Calculated properties

Q: What does PBEsol give for IrCuGe2 (Pnnm)?
A: The lattice constant a is 5.058 Å, the unit-cell parameter b is 6.566 Å, the lattice constant c is 3.757 Å, the density is 10.67 g cm⁻³, the nearest-neighbor distance averaged over all atoms is 2.503 Å and the smallest interatomic separation is 2.498 Å.

Q: What does PBE give for trigonal K2Pb2Si2O7 (P-3, no. 147)?
A: The lattice constant a is 5.739 Å and the lattice constant c is 7.842 Å.
Experimentally, it has a = 5.63, c = 7.59 Å (powder, X-ray diffraction).

Q: What does r²SCAN give for yttrium-site lanthanum in orthorhombic YAlO3 (Imma, no. 74) (1 in every 8 substituted)?
A: The lattice constant a is 5.224 Å, the unit-cell parameter b is 7.428 Å, the lattice constant c is 5.264 Å, the average distance from the impurity site to the 5 nearest atoms is 2.433 Å and the lattice volume change on a per-atom basis is 1.062 %.

Task: estimate the PBEsol result for Na2LiSbO4 (P-6m2) (under -1% of biaxial strain in the (0001) plane (on the ordered crystal's own axes)).
Answer: lattice constant a 3.566 Å and lattice constant c 9.315 Å

Task: estimate the r²SCAN result for iridium-site silver (next to 3 Ga and 6 Th) in trigonal ThIrGa (P31m, no. 157) (1 in every 9 substituted).
Answer: lattice constant a 7.251 Å, lattice constant c 4.108 Å, average distance from the impurity site to the 9 nearest atoms 3.012 Å and lattice volume change on a per-atom basis 1.171 %

Q: What does PBEsol give for cubic Fe3Sn (Fm-3m, no. 225)?
A: The lattice constant a is 5.928 Å, the density is 9.126 g cm⁻³, the nearest-neighbor distance averaged over all atoms is 2.567 Å and the smallest interatomic separation is 2.567 Å.

Q: What does PBEsol give for MnFe2Ni3 (P2/m)?
A: The lattice constant a is 4.318 Å, the unit-cell parameter b is 2.464 Å, the lattice constant c is 6.085 Å, the density is 8.790 g cm⁻³, the nearest-neighbor distance averaged over all atoms is 2.449 Å and the angle β between the conventional lattice vectors a and c is 90.55 deg.

Task: estimate the PBE result for orthorhombic Mg2ZnO3 (Immm, no. 71).
Answer: lattice constant a 3.031 Å, unit-cell parameter b 4.277 Å, lattice constant c 9.077 Å, density 4.573 g cm⁻³, nearest-neighbor distance averaged over all atoms 2.125 Å and smallest interatomic separation 2.119 Å

Task: estimate the PBEsol result for rhombohedral AuInSe2 (R3m, no. 160).
Answer: lattice constant a 4.310 Å, lattice constant c 20.44 Å, density 7.115 g cm⁻³, nearest-neighbor distance averaged over all atoms 2.570 Å and smallest interatomic separation 2.501 Å

Q: What does PBE give for orthorhombic PdNiGeSi (Pmn21, no. 31)?
A: The lattice constant a is 3.343 Å, the unit-cell parameter b is 5.724 Å, the lattice constant c is 6.042 Å, the density is 7.636 g cm⁻³, the nearest-neighbor distance averaged over all atoms is 2.407 Å and the smallest interatomic separation is 2.357 Å.

Q: What does r²SCAN give for carbon-site chlorine (next to 4 Hf and 2 Ta) in tetragonal Hf4TaC5 (I4/m, no. 87) (doped with 20% chlorine)?
A: The lattice constant a is 7.458 Å, the lattice constant c is 4.751 Å, the average distance from the impurity site to the 6 nearest atoms is 2.523 Å and the lattice volume change on a per-atom basis is 8.992 %.

Q: What does PBE give for gallium-site tin (next to 1 As and 3 Sb) in CuPt-ordered GaAs0.5Sb0.5 (R3m, no. 160) (1 in every 14 substituted)?
A: The lattice constant a is 4.282 Å, the lattice constant c is 20.85 Å, the average distance from the impurity site to the 4 nearest atoms is 2.773 Å and the lattice volume change on a per-atom basis is 2.683 %.

Task: estimate the PBE result for aluminum-site zinc in trigonal In2AlP2As (P3m1, no. 156) (ε_biaxial = +1.5%, strain plane (0001) in the ordered-cell basis, doping level 1/4).
Answer: lattice constant a 4.224 Å, lattice constant c 10.04 Å, average distance from the impurity site to the 4 nearest atoms 2.496 Å and lattice volume change on a per-atom basis -0.334 %

Q: What does PBEsol give for MgO (Fm-3m)?
A: The lattice constant a is 4.210 Å, the density is 3.588 g cm⁻³, the nearest-neighbor distance averaged over all atoms is 2.105 Å and the O–neighbour distance averaged over the 6 closest atoms is 2.105 Å.
In the lab, it shows a = 4.2 Å (periclase, fully sintered) and a density of 3.58 g/cm³ (Irtran 5).

Q: What does r²SCAN give for body-centered cubic Mo?
A: The lattice constant a is 3.151 Å.
Experimentally, Mo (Im-3m) has a = 3.14 Å (bcc, 293 K).

Q: What does LDA give for diopside (CaMgSi2O6) (C2/c, no. 15)?
A: The lattice constant a is 9.656 Å, the unit-cell parameter b is 8.760 Å, the lattice constant c is 5.203 Å, the density is 3.395 g cm⁻³, the nearest-neighbor distance averaged over all atoms is 1.720 Å and the angle β between the conventional lattice vectors a and c is 105.7 deg.
Measurements on CaMgSi2O6 (C2/c) find a = 9.752, b = 8.926, c = 5.248 Å (powder XRD, on the paper's own axes) and a density of 3.29 g/cm³ (diopside, specific gravity).

Q: What does r²SCAN give for cubic ordered Hf0.75Ti0.25N (Pm-3m, no. 221)?
A: The lattice constant a is 4.460 Å.

Q: What does PBE give for tetragonal IrRu2NiGe2 (P-4m2, no. 115)?
A: The lattice constant a is 3.700 Å, the lattice constant c is 6.232 Å, the density is 11.65 g cm⁻³, the nearest-neighbor distance averaged over all atoms is 2.449 Å and the smallest interatomic separation is 2.413 Å.

Task: estimate the PBE result for rhombohedral LaGaO3 (R-3c).
Answer: lattice constant a 5.599 Å and lattice constant c 13.46 Å
In the lab, it shows a = 5.543, c = 13.437 Å (trigonal).

Q: What does PBEsol give for GeSnO4 (Pmn21)?
A: The lattice constant a is 3.066 Å, the unit-cell parameter b is 9.231 Å and the lattice constant c is 4.576 Å.

Q: What does PBE give for zinc-site manganese in trigonal Cd2ZnS3 (P3m1, no. 156) (1 in every 4 substituted)?
A: The lattice constant a is 4.074 Å, the lattice constant c is 10.03 Å, the average distance from the impurity site to the 4 nearest atoms is 2.454 Å and the lattice volume change on a per-atom basis is 0.504 %.

Q: What does rVV10 give for tin-site indium in rhombohedral SnPbSeTe (R3m, no. 160) (1 in every 7 substituted)?
A: The lattice constant a is 4.488 Å, the lattice constant c is 22.07 Å, the average distance from the impurity site to the 6 nearest atoms is 3.185 Å and the lattice volume change on a per-atom basis is -1.712 %.

Q: What does PBE give for hexagonal TaVN2 (P-6, no. 174)?
A: The lattice constant a is 5.094 Å, the lattice constant c is 5.687 Å, the density is 10.13 g cm⁻³, the nearest-neighbor distance averaged over all atoms is 1.997 Å and the V–neighbour distance averaged over the 3 closest atoms is 1.989 Å.

Task: estimate the PBE result for trigonal YGaAl2N4 (P3m1, no. 156).
Answer: lattice constant a 3.294 Å and lattice constant c 10.81 Å

Task: estimate the PBE+D3(BJ) result for selenium-site arsenic in trigonal ordered WS1.5Se0.5 (P3m1, no. 156) (1 in every 4 substituted).
Answer: lattice constant a 3.188 Å, lattice constant c 12.17 Å, average distance from the impurity site to the 3 nearest atoms 2.550 Å and lattice volume change on a per-atom basis -0.583 %

Q: What does PBE give for arsenic-site phosphorus in wurtzite BAs (P63mc, no. 186) (1 in every 18 substituted)?
A: The lattice constant a is 3.378 Å, the lattice constant c is 5.591 Å, the average distance from the impurity site to the 4 nearest atoms is 1.996 Å and the lattice volume change on a per-atom basis is -0.943 %.

Q: What does PBEsol give for Si (I41/amd) (under -0.8% of biaxial strain in the (001) plane)?
A: The lattice constant a is 3.822 Å and the lattice constant c is 5.459 Å.

Q: What does r2SCAN+D3(BJ) give for As substituting for Te (site 2 of 3) in Bi2Sb2Se3Te3 (R3m) (1 in 12)?
A: The lattice constant a is 4.184 Å, the lattice constant c is 59.96 Å, the average distance from the impurity site to the 3 nearest atoms is 2.740 Å and the lattice volume change on a per-atom basis is -1.833 %.

Q: What does PBE give for chlorine-site selenium in Cs2AgInCl6 double perovskite (doped with 8.33% selenium)?
A: The lattice constant a is 10.70 Å, the average distance from the impurity site to the 2 nearest atoms is 2.642 Å and the lattice volume change on a per-atom basis is 1.459 %.

Q: What does PBE give for sulfur-site phosphorus (next to 1 Hf and 2 Sn) in orthorhombic HfSnS4 (Imma, no. 74) (1 in every 16 substituted)?
A: The lattice constant a is 7.278 Å, the unit-cell parameter b is 7.467 Å, the lattice constant c is 10.82 Å, the average distance from the impurity site to the 3 nearest atoms is 2.650 Å and the lattice volume change on a per-atom basis is 1.776 %.

Task: estimate the PBE result for orthorhombic Si3Ge2Sn (Imm2, no. 44).
Answer: lattice constant a 4.065 Å, unit-cell parameter b 4.070 Å, lattice constant c 17.31 Å, density 4.039 g cm⁻³, nearest-neighbor distance averaged over all atoms 2.462 Å and shortest distance between non-H atoms 2.414 Å

Task: estimate the PBEsol result for rhombohedral La3ScO6 (R3, no. 146).
Answer: lattice constant a 5.946 Å and lattice constant c 16.81 Å